Simulation summary

compound	space group	case	theory	remark	result	measured
tetragonal BaCuGe3	I4mm	-	HISS	-	bulk modulus 65 GPa	-
tetragonal Ru4PdSi5	P4/mmm	-	PET-MAD-S 1.6 (machine-learned potential)	-	volume 13 Å³/atom	-
NaLiCdO2	C2/m	-	DFT-PBEsol	-	shear modulus (Hill average) 22.22 GPa; Young's modulus (Hill average) 58.68 GPa; Poisson's ratio (Hill average) 0.320; longitudinal speed of sound in a polycrystal 4.334 km/s; transverse speed of sound in a polycrystal 2.229 km/s	-
tetragonal Ir5Co	P4/mmm	-	PET-OMat-S (machine-learned potential)	-	volume 14 Å³/atom	-
tetragonal LuAsO4	P4/nbm	-	HSE06+BSE	doubtful	binding energy of the lowest direct exciton 0.675 eV; energy of the lowest bright exciton 4.575 eV; refractive index at 589 nm with excitons 2.011	-
Mg2NbN3	Cmcm	-	DFT-r2SCAN	-	volume 12 Å³/atom	-
Ga6P3SbAs2	Cm	-	DFT-HSE06	-	volume 23 Å³/atom	-
monoclinic In2AlGaSe4	C2	-	evGW@r2SCAN	-	calculated band gap 1.3 eV	-
HfZr4	I4/m	-	PET-OMat-S (machine-learned potential)	-	lowest optical phonon at the zone centre (negative if imaginary) 88.35 cm⁻¹	-
Ti2N	R-3m	-	DFT-HSE06	-	volume 12 Å³/atom	Ti2N (I41/amd): volume = 12.58 Å³/atom (diffraction)
rhombohedral InGa2AlP4	R3m	-	MGGAC	-	calculated band gap 2.0 eV	-
orthorhombic YNiB2	Amm2	-	DFT-HSE06	-	density of states within about 0.4 eV of the Fermi level 0.354 states/eV per atom; shear modulus (Hill average) 63.92 GPa; Young's modulus (Hill average) 165.6 GPa; highest zone-centre vibration of the computed cell 1052 cm⁻¹; Poisson's ratio (Hill average) 0.295; longitudinal speed of sound in a polycrystal 6.517 km/s	-
LiNbO3-type MgTiO3	-	-1% strain applied along the [11-20] axis	PET-OMat-S (machine-learned potential)	-	energy relative to the unstrained cell 0.710 meV/atom; uniaxial stress, positive in tension -2.171 GPa	-
orthorhombic BaSr2O3	Immm	-	DFT (LDA)	doubtful	mean electron effective mass 0.49 m_e	-
In5Ga2P5As2	R3m	-0.75% biaxial strain in the (0001) plane	PET-MAD-S 1.6 (machine-learned potential)	-	energy relative to the unstrained cell 1.220 meV/atom; mean in-plane stress, positive in tension -1.050 GPa	-
orthorhombic CSi3	Pmn2_1	-	mTASK	-	density of states within about 0.2 eV of the Fermi level 0.068 states/eV per atom	-